Simulation summary

* In4Al3P5As2 (R3m), +2% uniaxial strain along [11-20]: HSE calculated band-gap energy 1.64 eV
* TaRhCoPt (Pmmm, no. 47), uniaxially strained by +1% along [001], zero transverse strain: GGA-PBEsol M$_{orb}$ for the most magnetic atomic species 0.001 μ_B, energy difference ΔE with respect to the unstrained lattice 1.677 meV/atom, uniaxial stress (+ tensile, − compressive) 4.173 GPa
* Sc$_5$Ag$_4$Li (P4/mmm, no. 123): MACE-MPA-0 (machine-learned potential) Voigt–Reuss–Hill shear modulus 29.96 GPa, VRH Young's modulus 76.76 GPa, C11 87.56 GPa, C12 49.11 GPa, C13 44.43 GPa, C33 77.09 GPa
* Na$_2$Ta$_2$Se$_3$S (P3m1, no. 156): MS-B86bl calculated band-gap energy 0.67 eV
* FeCoPt (P63/mmc): GGA-PBEsol M$_{orb}$ for the most magnetic atomic species 0.057 μ_B, isotropic Poisson ratio (VRH) 0.304, longitudinal wave velocity of the polycrystalline aggregate 5.284 km/s, speed of sound (shear waves, polycrystal) 2.802 km/s, Debye temperature Θ$_D$ from the average sound velocity 402.2 K
* FeNi$_2$Te$_4$ (C2/m, no. 12), (100) plane strained biaxially by -0.5%: GGA-PBEsol unit cell dimension a 12.27 angstrom, cell length b 3.850 angstrom, lattice parameter c 6.559 angstrom, ρ 8.498 g cm⁻³, mean NN distance 2.544 angstrom, distance from nickel to the closest atom in its first coordination shell 2.537 angstrom
* TiVO$_3$ (R3c, no. 161): evGW0@r2SCAN calculated band-gap energy 0.68 eV
* TaFeNi$_2$ (I4/mmm, no. 139): BEEF-vdW enthalpy of formation -0.21 eV atom⁻¹
* cadmium silicon diphosphide (CdSiP$_2$) (P$\bar{4}$m2, no. 115): BLYP mean atomic volume 23.2 Å^3/atom
* scheelite scandium orthovanadate, (001) plane strained biaxially by -1%: GGA-PBEsol mean atomic volume 10.2 Å^3/atom; vs experimental value: unstrained ScVO4 (I41/amd): volume 11.79 Å³/atom (296 K, diffraction)
* Al$_7$P$_2$N$_3$Sb$_2$ (Cm, no. 8): r²SCAN enthalpy of formation -0.63 eV atom⁻¹
* CdZnSSe (R3m, no. 160), cell parameters taken from MgZnSSe: HSE06@PBE calculated band-gap energy 2.31 eV; vs experimental value: Cd0.5Zn0.5S0.5Se0.5 (wurtzite, P63mc): band gap 2.45 eV (film, 300 K, optical transmission)
* Ba$_2$AcLaO$_4$I$_2$ (Cm, no. 8): GGA-PBEsol mean atomic volume 25.8 Å^3/atom
* Ca$_6$Cd$_2$N (Fm$\bar{3}$m, no. 225), (111) plane strained biaxially by +0.5%: PBEsol+D3(BJ) D(E) averaged from about 0.2 eV below to about 0.2 eV above E$_F$ 0.833 states/eV per atom
* In$_2$Ga$_3$Al$_2$As$_7$ (R3m, no. 160): HSE mean atomic volume 24.4 Å^3/atom
* W$_2$PtAl$_3$ (R$\bar{3}$m, no. 166): r²SCAN mean atomic volume 14.6 Å^3/atom
* Sr$_3$NbFe$_2$S$_9$ (P$\bar{3}$m1, no. 164): GGA-PBEsol magnetization M 0.43 μB/atom
* Mo$_5$Pd (P4/mmm, no. 123): WC D(E) averaged from about 0.2 eV below to about 0.2 eV above E$_F$ 1.063 states/eV per atom
* Sn$_2$TeSe$_6$ (P$\bar{3}$1m, no. 162): r2SCAN+D3(BJ) unit cell dimension a 6.690 angstrom, lattice parameter c 6.248 angstrom, ρ 5.751 g cm⁻³, mean NN distance 2.728 angstrom
* Al$_6$AsP$_5$ (Cm, no. 8), uniaxially strained by +2% along [001], zero transverse strain: GGA-PBEsol electron effective mass m* 0.32 m_e
* RbCaCl3 (P4/mbm): GGA-PBEsol mean atomic volume 29.2 Å^3/atom
* nickel cyanamide (NiCN$_2$) (Cmcm, no. 63): HSEsol maximum local spin moment 1.543 μ_B
* FePdS$_2$ (P$\bar{6}$m2, no. 187): GGA-PBEsol mean atomic volume 14.7 Å^3/atom
* LaPdGaSi (Cmcm, no. 63): MACE-MPA-0 (machine-learned potential) K$_0$ 83 GPa
* FeRu$_3$ (I4/mmm, no. 139): PBEsol+SOC D(E) averaged from about 0.4 eV below to about 0.4 eV above E$_F$ 1.186 states/eV per atom, maximum local spin moment 1.756 μ_B, maximum absolute site-resolved orbital moment m$_{orb}$ 0.057 μ_B
* InGaCuO$_4$ (R3m, no. 160): r2SCAN-L D(E) averaged from about 0.2 eV below to about 0.2 eV above E$_F$ 0.263 states/eV per atom, spin polarisation in the vicinity of the Fermi level -96.41 %, maximum local spin moment 0.641 μ_B
* Ni2SbPO8 (Imm2): DFT-LDA (remark: doubtful: it includes the strain energy of another functional's geometry) enthalpy of formation -1.40 eV atom⁻¹
* V$_3$Ag (Pm$\bar{3}$m, no. 221), under an applied pressure of 5 GPa: r²SCAN D(E) averaged from about 0.2 eV below to about 0.2 eV above E$_F$ 1.598 states/eV per atom, average v$_F$ 2.465 10⁵ m/s
* Ag2CuInS4 (Ama2): r²SCAN enthalpy of formation -0.30 eV atom⁻¹
* Ta$_2$Ge$_3$ (C2/m, no. 12): r²SCAN unit cell dimension a 9.274 angstrom, cell length b 3.625 angstrom, lattice parameter c 6.537 angstrom, ρ 11.68 g cm⁻³, mean NN distance 2.658 angstrom, angle β between the conventional lattice vectors a and c 131.4 °
* PtAuAg$_2$ (R$\bar{3}$m, no. 166), uniaxially strained by -2.4% along [0001]: r²SCAN unit cell dimension a 2.864 angstrom, lattice parameter c 27.95 angstrom, ρ 15.25 g cm⁻³, mean NN distance 2.836 angstrom, distance from silver to the closest atom in its first coordination shell 2.826 angstrom, largest Ag–ligand distance in the first coordination shell 2.886 angstrom
* SnTiSe$_4$ (P$\bar{4}$2c, no. 112), under an applied pressure of 3 GPa: r²SCAN mean atomic volume 26.8 Å^3/atom